First-principles data

| Compound | Space group | Case | Method | Mean atomic volume [Å³ per atom] | expt. |
|---|---|---|---|---|---|
| fcc yttrium trihydride | - | -1.2% equibiaxial strain in (001) | AM05 | 8.3 | unstrained YH3 (P-3c1): volume 9.57 Å³/atom (diffraction) |
| Si6Ge3CSn2 | Cm | - | PET-MAD-S 1.6 (machine-learned potential) | 21.0 | - |
| ordered PbZr0.5Ti0.5O3 | P4/mmm | - | LDA | 12.8 | - |
| Ga3PAs2 | Cm | chemically ordered, Imm2 | PET-OMat-S (machine-learned potential) | 22.8 | - |
| Bi3ScO6 | P-3m1 | - | PBE | 16.5 | - |
| PdSrO2 | P4/mmm | -1% equibiaxial strain in (100) | PBEsol | 13.7 | - |
| cubic zirconium mononitride | - | external pressure of 2.5 GPa | PBE | 12.0 | ZrN (Fm-3m) at ambient pressure: volume 11.99 Å³/atom (diffraction) |
| ordered AlAs0.5Sb0.5 | P4/mmm | external pressure of 1 GPa | r²SCAN | 20.8 | - |
| Mo2WN3 | P-6m2 | +2% equibiaxial strain in (11-20) | r²SCAN | 10.3 | - |
| wurtzite indium(III) phosphide | - | external pressure of 0.5 GPa | PBE | 26.2 | InP (F-43m) at ambient pressure: volume 25.03 Å³/atom (diffraction) |
| ZnSe (zinc(II) selenide) | - | -0.5% equibiaxial strain in (001) | PBE | 23.4 | unstrained ZnSe (F-43m): volume 22.55 Å³/atom (diffraction) |
| mohite (dicopper tin trisulfide) | - | +1.2% equibiaxial strain in (001) | PBE | 20.9 | unstrained Cu2SnS3 (Cc): volume 20.06 Å³/atom (293 K, diffraction) |
| In6N5P | P3m1 | - | PET-OMAD-S (machine-learned potential) | 16.9 | - |
| VHfS4 | Pc | - | PBEsol | 18.0 | - |
| AlScLa2O6 | I4/m | +2% equibiaxial strain in (001) | PBEsol | 12.2 | - |
| Ba2YNbO6 | Fm-3m | - | PBEsol | 14.9 | volume 14.99 Å³/atom (diffraction) |
| CaBe2Ge2-type Pt2SrAs2 | - | - | PET-MAD-S 1.6 (machine-learned potential) | 20.0 | - |
| ordered AgTa0.5Nb0.5O3 | R3 | +3% equibiaxial strain in (0001) | MACE-MPA-0 (machine-learned potential) | 13.1 | - |
| FeRuTe4 | P2/m | under uniaxial strain of +1% in the [010] direction | PBEsol | 21.6 | - |
| ordered PbS0.5Se0.5 | R-3m | +1.5% equibiaxial strain in (0001) | PBE | 29.0 | - |
| ordered SnS1.5Te0.5 | R-3m | under uniaxial strain of +2% in the [11-20] direction | PBEsol | 25.7 | - |
| CuCrS2 | R-3m | - | MACE-MPA-0 (machine-learned potential) | 18.6 | CuCrS2 (R3m): volume 16.20 Å³/atom (4 K, diffraction) |
| Si2GeO6 | C222 | under uniaxial strain of +1% in the [100] direction | PBEsol+D3 | 14.5 | - |
| Ca2TaSnO6 | P4/mmm | at 2.5 GPa | PET-OMat-S (machine-learned potential) | 13.5 | - |
| PtSnS4 | P2/m | +1% equibiaxial strain in (100) | PBE+D3(BJ) | 20.1 | - |
| BAl3As4 | Amm2 | - | PET-OMat-S+D3(BJ) (machine-learned potential) | 20.4 | - |
| α-tungsten disilicide | - | -2.4% equibiaxial strain in (001) | PW91 | 13.2 | unstrained WSi2 (I4/mmm): volume 13.48 Å³/atom (diffraction) |
| TiPd2Zn | P4/mmm | +3% biaxial strain in the (001) plane | PBEsol | 15.1 | - |
| WNbS2Se2 | P-6m2 | under uniaxial strain of -1.5% in the [0001] direction | GFN1-xTB (tight binding) | 17.2 | - |
| AlMnBO4 | Ccc2 | - | PBE+U | 12.2 | - |
| LiAlSe2 (lithium aluminum selenide) | Pna21 | - | SevenNet-l3i5+D3(BJ) (machine-learned potential) | 22.6 | - |
| Rb2S3 (rubidium trisulfide) | Cmc21 | - | PBE+D4 | 30.2 | volume 30.28 Å³/atom (diffraction) |